First-principles data

Ge1 N1 Sn2 (P6₃/mmc)
functional: MACE-MPA-0 (machine-learned potential)
volume: 19.4 Å³ per atom

K3 Nb2 S11 (C2/c)
functional: GGA-PBEsol
volume: 25.8 Å³ per atom
experiment: volume = 26.06 Å³/atom (diffraction)

Cu1 O2 Sc1 (Fdd2)
functional: GGA-PBEsol
volume: 16.3 Å³ per atom
experiment: Cu1 O2 Sc1 (P63/mmc): volume = 12.78 Å³/atom (11 K, diffraction)

Al2 Ga1 Mg1 Zn1 (I4mm)
functional: r2SCAN+SOC
volume: 18.0 Å³ per atom

La1 N2 Zr1 (R3̄m), (0001)-plane biaxial strain: +1.5%
functional: r²SCAN
volume: 14.9 Å³ per atom

O2 Si1 (P6₂22)
functional: HSE
volume: 13.7 Å³ per atom
experiment: volume = 13.23 Å³/atom (diffraction)

As2 Ca1 Cu2 Sr1 (P3̄m1), ε_[0001] = -0.75%, uniaxial
functional: r²SCAN
volume: 21.0 Å³ per atom

In2 P4 Sn1 Zn1 (Pmm2)
functional: PET-OMat-S (machine-learned potential)
volume: 24.9 Å³ per atom

Au5 Mo1 (Cmmm)
functional: GGA-PBEsol
remark: not the ground state
volume: 16.9 Å³ per atom

SrMgPd4Sn2 (R-3m)
functional: r²SCAN
volume: 20.1 Å³ per atom

Hf1 Te8 V1 Zr2 (C2/m)
functional: r2SCAN+rVV10
volume: 29.6 Å³ per atom

Co1 O3 Sn1 (R3̄)
functional: rigid-ion Morse (force field)
volume: 11.5 Å³ per atom

Mn3 Si1 (Fm3̄m), (001)-plane biaxial strain: +0.5%
functional: GGA-PBEsol
remark: doubtful
volume: 10.8 Å³ per atom
experiment: unstrained Mn3 Si1 (Fm-3m): volume = 11.71 Å³/atom (diffraction)

Nb1 S3 Sr1 (Pm3̄m)
functional: HSE
volume: 22.3 Å³ per atom

Mo1 Nb2 Se8 W1 (Pmm2), ε_[100] = +2.25%, uniaxial
functional: rev-vdW-DF2
volume: 21.5 Å³ per atom

Bi1 Te1 (P6₃/mmc)
functional: PET-OMAD-S (machine-learned potential)
volume: 31.4 Å³ per atom
experiment: Bi1 Te1 (P-3m1): volume = 33.89 Å³/atom (diffraction)

Al1 Co7 Mo1 Ta3 (P3m1)
functional: EAM (force field)
volume: 13.7 Å³ per atom

BaMg2LaMn (P4/mmm)
functional: r²SCAN
remark: doubtful
volume: 32.1 Å³ per atom

Al2 Ni1 W3 (C2), external pressure of 8 GPa
functional: EAM (force field)
volume: 15.4 Å³ per atom

r-TiAl₂, external pressure of 10 GPa
functional: SOGGA
volume: 14.4 Å³ per atom
experiment: TiAl2 (Cmmm) at ambient pressure: volume = 16.09 Å³/atom (diffraction)

Cu3SbSe4 (Amm2)
functional: PET-OMat-S (machine-learned potential)
volume: 22.4 Å³ per atom
experiment: Cu3SbSe4 (I-42m): volume = 22.59 Å³/atom (diffraction)

Co1 Fe2 Mn1 (I4/mmm)
functional: GGA-PBEsol
remark: doubtful
volume: 10.5 Å³ per atom

Mg2SnSiN4 (I-4), -1.5% biaxial strain in the (001) plane
functional: GGA-PBEsol
volume: 12.1 Å³ per atom

BiMnO3 (R3m)
functional: CHGNet 0.3.0 (machine-learned potential)
volume: 13.0 Å³ per atom